Calculated properties

Formula, Space group, System, Theory, V/N [Å^3/atom], measured
Ni5ZnIn2N2, I4/mmm, -, revTPSS, 11.7, -
La4Zn2TaVO12, P-1, -, r²SCAN+U, 12.7, -
K2AuAs, Cmcm, -, r2SCAN, 29.5, -
Cs8LaIr7O24, R-3m, -, r2SCAN, 17.7, -
Sc3Hf11C13, P2/m, -, r2SCAN, 13.2, -
Al2Si2O7, Aea2, -, r2SCAN, 12.9, -
TaV2O6, P4_2/mnm, -, r²SCAN+U, 10.6, -
NaCa3GdPd11O16, Cm, -, r2SCAN, 12.1, -
ordered Na0.5Li0.5AlTe2, I-4, -, r2SCAN, 32.4, -
Ag3Mg2TaO6, C2/m, -, r2SCAN, 12.8, -
cobalt monoboride, I4_1/amd, -, r2SCAN, 7.7, CoB (Pnma): volume 7.86 Å³/atom (diffraction)
Be8Se3S5, P-4, -, HSE06, 15.3, -
Ta6Ru6AsTe23, Cm, -, r2SCAN, 27.8, -
ScRhV2O8, C2/m, -, r²SCAN+U, 12.4, -
NdRuSiH, P4/nmm, -, r2SCAN, 16.2, -
BaZrN2, P4/nmm, -, HSEsol, 17.7, -
MgSn(BO3)2, R-3, -, r2SCAN, 9.6, volume 9.55 Å³/atom (diffraction)
AgCuGaAlS4, P222_1, -, r²SCAN+rVV10, 19.7, -
RaZn7Sc16O32, Cm, -, r²SCANh, 12.2, -
Cs4Ni2Te5S, Pm, -, r²SCAN+rVV10, 36.2, -
SrLaAsTe, R3m, -, HSE06+D3, 31.5, -
antifluorite Mg2Sn, Fm-3m, -, r2SCAN, 25.7, volume 25.73 Å³/atom (diffraction)
Au3Ti10N9, R-3m, -, r2SCAN, 10.9, -
aluminum monoselenide, P-62c, -, r²SCAN+rVV10, 25.8, -
Mg3ZnBeTe5, P2_1, -, r²SCAN+rVV10, 29.9, -
CaGaAl3O7, C2, -, HSE06, 12.7, -
Pt7Ag9Ga2, P3m1, -, r2SCAN, 16.8, -
Ac2Ir2O7, Fd-3m, -, r2SCAN, 13.9, -
CsVO2(SO4), Pbcm, -, r2SCAN, 16.4, -
K29Li3Si32, R-3, no spin, r²SCAN+rVV10, 30.5, -
α-bismuth oxide, P2_1/c, -, PBEsol, 16.3, volume 16.47 Å³/atom (diffraction)
B2 ScPt, Pm-3m, -, r2SCAN, 17.7, volume 17.48 Å³/atom (diffraction)